{"compound": "NbVInC", "space_group": "P-3m1", "method": "hybrid DFT (HSE06)", "C33 [GPa]": 289.8, "C44 [GPa]": 114.5, "Poisson's ratio νH in the Hill approximation": 0.226}
{"compound": "Cu1 Hf1 Ir1 Sc1", "space_group": "#216", "system": "(110) face, 4.5 Å thin film", "method": "hybrid DFT (HSE06)", "E_vac − EF [eV]": 3.6}
{"compound": "A15 Mo₃Sn", "expt.": "a = 5.094 Å", "method": "DFT (r2SCAN)", "lattice parameter a [Å]": 5.094}
{"compound": "Cu2 S1 Se2 Si1", "space_group": "#36", "system": "(100) face, 5.7 Å thin film", "method": "MACE-MPA-0 (machine-learned potential)", "surface energy σ [J/m2]": 0.2}
{"compound": "As1 Bi3 Sb1 Se2", "space_group": "#2", "method": "DFT (LDA)", "remark": "doubtful: it includes the strain energy of another functional's geometry", "E_form [eV atom⁻¹]": -0.1}
{"compound": "Y8Si5As", "space_group": "I-4", "system": "neutral Si vacancy (site 1 of 2), 28-atom cell", "method": "OFR2", "density of states N(E) averaged over approximately EF ± 0.4 eV [states/eV per atom]": 0.735}
{"compound": "Hf4 O1", "space_group": "#43", "system": "(110) face, 14.9 Å thin film", "method": "r²SCAN+rVV10", "remark": "doubtful: it includes the strain energy of another functional's geometry", "surface energy σ [J/m2]": 2.5}
{"compound": "LiSO3F", "space_group": "C2/m", "system": "sheet, 2 layers", "method": "hybrid DFT (HSE06)", "electron affinity (EA) [eV]": 1.3}